compound; space group; case; experimental value; method; remark; electron effective mass m* [m_e]
rubidium hydroxide; Cmcm, #63; [010]–[001] shear strain: +3%; -; DFT (PBE); -; 0.48
ordered Sr0.5Ca0.5O; P-6m2, #187; uniaxially strained by +2% along [1-100]; -; GLLB-SC; doubtful; 0.42
LuAl3N4; P3m1; -; -; DFT (PBE); -; 0.31
SnGe2O6; C222, #21; -; -; mBJ; -; 0.50
stannous oxide; Pmn21, #31; -; -; PBE+D3(BJ); -; 0.31
AgLiS; Cmcm; -; -; rSCAN; -; 0.36
ordered Hf0.75Zr0.25Se2; P-42m, #111; -; -; mBJ; -; 0.32
GaAlO3; Cm; +1.6% biaxial strain in the (001) plane, other dimensions held; -; DFT (PBE); -; 0.30
Zn5SSe3Te; Imm2; +1.5% biaxial strain in the (001) plane; -; DFT (PBEsol); -; 0.10
Al2ScN3; P3m1; +1.5% uniaxial strain along [1-100]; -; AM05; -; 0.82
BaCdF4; P4/mmm; -; -; r2SCAN meta-GGA; -; 0.52
beta-tridymite silicon dioxide; -; -; SiO2 (amorphous): electron mass 0.5 m_e (film, tunnelling effective mass, thermally grown thin oxide, Fowler-Nordheim tunnelling); r2SCAN meta-GGA; -; 0.60
Sc4In3YN8; Pm, #6; biaxial ε∥ = -0.8%, (001) plane; -; r2SCAN meta-GGA; doubtful; 0.46
Ba2TiPbO6; Amm2, #38; -; -; DFT (PBEsol); -; 0.54
silver(I) bromide; Fm-3m, #225; lattice fixed to that of AgCl; unstrained AgBr (Fm-3m): electron mass 0.289 m_e (polaron mass, low temperature, cyclotron resonance); DFT (PBE); -; 0.19
tungsten disulphide; P63/mmc, #194; uniaxially strained by -0.75% along [1-100]; -; DFT (PBE); doubtful; 0.50
In3Al2GaP3As3; Cm, #8; -3% [001] uniaxial strain, lateral dimensions fixed; -; DFT (PBEsol); -; 0.09
La2ScAlO6; I4/m; +1.6% biaxial strain in the (001) plane, other dimensions held; -; r2SCAN meta-GGA; -; 0.71
ordered Si0.5Ge0.5; P3m1, #156; [1-100]–[0001] shear strain: +2.25%; -; rSCAN; -; 0.23
ordered CsPbCl1.5I1.5; Pmm2, #25; under 1 GPa pressure; -; DFT (PBEsol); -; 0.24
ordered Hg0.5Zn0.5Se; P3m1, #156; -; -; mBJ; -; 0.11
cubic STO; Pm-3m, #221; -; electron mass 1.8 mₑ (roughly, a density-of-states mass, at light doping, below 9 K, from the electronic specific heat, on Nb-doped single crystals); r2SCAN meta-GGA; -; 0.59
In4GaAlN6; P3m1, #156; uniaxially strained by +1% along [11-20]; -; DFT-LDA; -; 0.06
ordered AlP0.5As0.5; R3m, #160; -; -; r2SCAN meta-GGA; -; 0.33